First-principles data

Ta2Si (I4/mcm), +2.4% biaxial strain in the (110) plane by optB88-vdW (remark: without LO-TO splitting) => highest-frequency Γ mode without LO–TO splitting 401 cm⁻¹
Ti$_3$NiN (titanium nickel nitride) (Cmcm) by DFT-HSE06 => formation energy from the elements -1.03 eV per atom
intermetallic NbAuAl (Cmcm) by DFT-PBEsol => mean density of states in a window of roughly ±0.4 eV centred on E$_F$ 0.719 states/eV per atom
delafossite ScCuO2 (R-3m) by r2SCAN+D3(BJ)-ATM => theoretical band-gap energy 2.46 eV; vs observed: optical gap = 3.88 eV (3-layer polytype, powder, UV-vis absorption spectra)
intermetallic Mg$_2$In (P-62m) by vdW-DF2 => volume 24.9 Å^3/atom
ordered Ba$_{0.25}$Ca$_{0.75}$S (Cmmm), +1.5% [001]/[100] shear strain by mTASK => theoretical band-gap energy 4.05 eV
ordered Cd$_{0.25}$Zn$_{0.75}$Te (R3m), +4.5% strain applied along the [11-20] axis by SevenNet-l3i5 (machine-learned potential) => volume 31.7 Å^3/atom
ordered Hf$_{0.5}$Zr$_{0.5}$B (Amm2) by DFT-PBEsol => mean density of states in a window of roughly ±0.4 eV centred on E$_F$ 0.606 states/eV per atom, Γ-point frequency of the computational cell's topmost phonon branch 634.5 cm⁻¹, enthalpy of mixing ΔH$_{mix}$ from the Cmcm end members HfB and ZrB 3.783 meV atom⁻¹
Cu$_2$GeSe$_2$Te (Imm2) by optB88-vdW => mean density of states in a window of roughly ±0.2 eV centred on E$_F$ 0.086 states/eV per atom
HfW$_2$N$_3$ (hafnium tungsten nitride) (R32) by PET-MAD-S 1.6 (machine-learned potential) => volume 10.6 Å^3/atom
Ba2MgAlBO6 (R3m) by PBEsol+D3(BJ) (remark: doubtful: it includes the strain energy of another functional's geometry) => enthalpy of mixing ΔH$_{mix}$ from the R-3m end members Ba$_2$MgB$_2$O$_6$ and Ba$_2$MgAl$_2$O$_6$ 13.02 meV atom⁻¹
MgSc$_2$CAs (P4/mmm) by DFT-r2SCAN => volumetric mass density 3.969 g cm⁻³, mean NN distance 2.349 Å, cell length a 4.477 Å, lattice parameter c 4.199 Å, average As-site bond length (12 nearest neighbors) 3.101 Å
CsGeSb (P3m1) by DFT (LDA) => formation energy from the elements -0.30 eV per atom
ordered Mg$_{0.25}$Cd$_{0.25}$Zn$_{0.5}$Se (I-42m) by PET-OMAD-S (machine-learned potential) => bulk elastic modulus 55 GPa
digallium pentatelluride (Ga$_2$Te$_5$) (Cmc2$_1$) by DD-RSH-CAM => theoretical lowest direct bandgap 1.285 eV; vs observed: Ga2Te5 (I4/m): smallest direct gap = 1.36 eV (film, optical absorption corrected for scattering)
Sn$_3$InO (tin indium oxide) (Pm-3m), -2% (001) biaxial strain by DFT-PBEsol => lowest zone-center optical phonon frequency (negative if imaginary) -185.8 cm⁻¹
LaRuCuB2 (I-4m2) by DFT-PBEsol => formation energy from the elements -0.25 eV per atom
Hf$_2$TaC$_3$ (hafnium tantalum carbide) (P-3m1) by DFT-PBEsol => second-order elastic constant C$_{33}$ 534.3 GPa, second-order elastic constant C$_{44}$ 232.1 GPa, ν$_H$ 0.196, speed of sound (longitudinal, polycrystalline) 6.467 km/s, aggregate shear-wave velocity V$_S$ 3.975 km/s, θ$_D$ from elastic constants 574.5 K
CaAl$_2$Se$_3$S (Ccc2) by TPSS (remark: doubtful: it includes the strain energy of another functional's geometry) => formation energy from the elements -1.33 eV per atom
Bi2In2S5O (P1), -0.75% biaxial strain in the (010) plane by vdW-DF-C09 => theoretical band-gap energy 1.09 eV
intermetallic Hf$_2$MoPd (Cmmm) by DFT-PBEsol (remark: doubtful: it relaxed to a cell whose proportions differ from the given one's by over 8%) => mean density of states in a window of roughly ±0.4 eV centred on E$_F$ 0.672 states/eV per atom
CsRbSe (P4/nmm) by DFT-r2SCAN => volume 42.9 Å^3/atom
ordered Ga$_{0.5}$Al$_{0.5}$N (P4/nmm), at a pressure of 2 GPa by DFT-PBEsol => theoretical lowest direct bandgap 2.294 eV
ordered NaMg$_{0.5}$Zn$_{0.5}$BN$_2$ (C222) by AM05 => direction-averaged optical dielectric constant 3.380, polarization-averaged long-wavelength refractive index 1.838